First-principles data

r2SCAN+U run on CoCr2TiO6 (R3) finished: theoretical aV (lowest direct gap) = 0.71 eV, volume dependence of the magnetic moment, ∂ln m/∂ln V = 0.24, inverse volume compressibility = 215 GPa
r2SCAN+U run on ferric arsenate (No. 2) finished: theoretical aV (lowest direct gap) = 0.21 eV, volume dependence of the magnetic moment, ∂ln m/∂ln V = 0.00, inverse volume compressibility = 23.0 GPa
r²SCAN run on SrSiS3 (No. 12) finished: theoretical aV (lowest direct gap) = -0.35 eV, inverse volume compressibility = 34.9 GPa
r2SCAN+rVV10 run on BaSrMgAs2 (Cmc21) finished: theoretical aV (lowest direct gap) = -3.54 eV, inverse volume compressibility = 38.6 GPa
r2SCAN+U run on Ba4ZrV3O12 (No. 5) finished: theoretical aV (lowest direct gap) = 1.16 eV, volume dependence of the magnetic moment, ∂ln m/∂ln V = 1.05, inverse volume compressibility = 122 GPa
r²SCAN run on HfSnO4 (I41/a) finished: theoretical aV (lowest direct gap) = -7.14 eV, inverse volume compressibility = 198 GPa
r2SCAN+rVV10 run on defect chalcopyrite cadmium gallium telluride finished: theoretical aV (lowest direct gap) = -2.72 eV, inverse volume compressibility = 33.3 GPa
r2SCAN+U run on V2O3F (No. 63) finished: theoretical aV (lowest direct gap) = 3.48 eV, volume dependence of the magnetic moment, ∂ln m/∂ln V = 0.06, inverse volume compressibility = 113 GPa
r²SCAN run on La3BiO3 (No. 12) finished: theoretical aV (lowest direct gap) = -1.20 eV, inverse volume compressibility = 81.4 GPa
r²SCAN run on SrZr4(AsO4)6 (R-3) finished: theoretical aV (lowest direct gap) = -3.51 eV, inverse volume compressibility = 45.0 GPa
r2SCAN+rVV10 run on NaPrSe2 (No. 166) (remark: 4f levels left out) finished: theoretical aV (lowest direct gap) = 2.13 eV, inverse volume compressibility = 38.8 GPa
r²SCAN run on Pd2HfF8 (No. 12) finished: theoretical aV (lowest direct gap) = -0.06 eV, volume dependence of the magnetic moment, ∂ln m/∂ln V = 0.04, inverse volume compressibility = 34.2 GPa
r2SCAN+rVV10 run on 4H-tin disulfide finished: theoretical aV (lowest direct gap) = 1.70 eV, inverse volume compressibility = 25.2 GPa [measured: SnS2 (berndtite, P-3m1): bulk modulus = 29 GPa (single crystal, isothermal, linear P-V fit to 5 GPa, static compression)]
r²SCAN run on BaAg(SO4)2 (No. 2) finished: theoretical aV (lowest direct gap) = 0.49 eV, volume dependence of the magnetic moment, ∂ln m/∂ln V = -0.03, inverse volume compressibility = 48.1 GPa
r2SCAN+rVV10 run on C8H8Ag2N4O5S (No. 2) finished: theoretical aV (lowest direct gap) = 0.10 eV, inverse volume compressibility = 29.3 GPa
r²SCAN run on BaNb10SiO19 (No. 173) finished: theoretical aV (lowest direct gap) = 2.11 eV, volume dependence of the magnetic moment, ∂ln m/∂ln V = 0.62, inverse volume compressibility = 180 GPa
r²SCAN run on CaIn2F8 (No. 12) finished: theoretical aV (lowest direct gap) = -3.94 eV, inverse volume compressibility = 63.2 GPa
r²SCAN run on Sr2HfO4 (I41/acd) finished: theoretical aV (lowest direct gap) = -5.09 eV, inverse volume compressibility = 127 GPa
r2SCAN+rVV10 run on Ba2ZrSe2S2 (No. 139) finished: theoretical aV (lowest direct gap) = 2.57 eV, inverse volume compressibility = 58.3 GPa
r²SCAN run on LaWO4Cl (Pnma) finished: theoretical aV (lowest direct gap) = -4.20 eV, inverse volume compressibility = 74.5 GPa
r²SCAN run on α-triphosphorus pentanitride (No. 15) finished: theoretical aV (lowest direct gap) = -4.31 eV, inverse volume compressibility = 150 GPa [measured: P3N5 (Imm2): bulk modulus = 116 GPa (powder, synchrotron XRD in a diamond anvil cell to 32.6 GPa)]
r²SCAN run on BiMg2VO6 (No. 62) finished: theoretical aV (lowest direct gap) = 2.34 eV, inverse volume compressibility = 83.0 GPa
r2SCAN+rVV10 run on C5H10N7NaO2 (No. 2) finished: theoretical aV (lowest direct gap) = 1.09 eV, inverse volume compressibility = 19.5 GPa
r2SCAN+rVV10 run on Mg3ZnTe4 (P-43m) finished: theoretical aV (lowest direct gap) = -2.80 eV, inverse volume compressibility = 41.5 GPa